Computed values

PBE0 run on ordered WS0.5Se1.5 in P-3m1, ordering with P-3m1 symmetry, 5% of pairs unlike finished: calculated band gap = 1.75 eV
r2SCAN run on In3Al3As2Sb4 in P3m1 (remark: doubtful: the gap is so narrow that the bands may be crossed or inverted) finished: calculated band gap = 0.06 eV
SCAN run on Y2LuScO6 in I-42m finished: calculated band gap = 2.14 eV
GW (G0W0 from PBE) run on TaAlO4 in I-4m2, biaxially strained by -3% in the (001) plane finished: calculated band gap = 4.03 eV
revTPSS run on Zr2SrBaO6 in Pmm2 finished: calculated band gap = 3.42 eV
GW (G0W0 from PBE) run on Al3GaP2As2 in Pm, +0.8% uniaxial strain parallel to [001] finished: calculated band gap = 1.99 eV
PBE run on rock-salt NaBr in Fm-3m finished: calculated band gap = 4.07 eV; vs experimental value: band gap = 7.5 eV (NaCl structure)
PBE run on AlB3P4 in P-43m, +1.5% uniaxial strain parallel to [111] finished: calculated band gap = 0.82 eV
HSE06@PBE run on La3YO6 in P3m1 finished: calculated band gap = 5.86 eV
rSCAN run on FeSi-type RuSi in P213, +1.5% uniaxial strain parallel to [111] finished: calculated band gap = 0.26 eV; vs experimental value: unstrained RuSi (P213): band gap = 0.31 eV (activated resistivity)
HSE06@PBE run on Zn2CdMgS4 in P3m1, biaxially strained by -0.5% in the (0001) plane finished: calculated band gap = 2.89 eV
r2SCAN run on ordered AlAs0.5Sb0.5 in R3m, +1.5% biaxial (0001) strain at constant perpendicular cell length finished: calculated band gap = 0.77 eV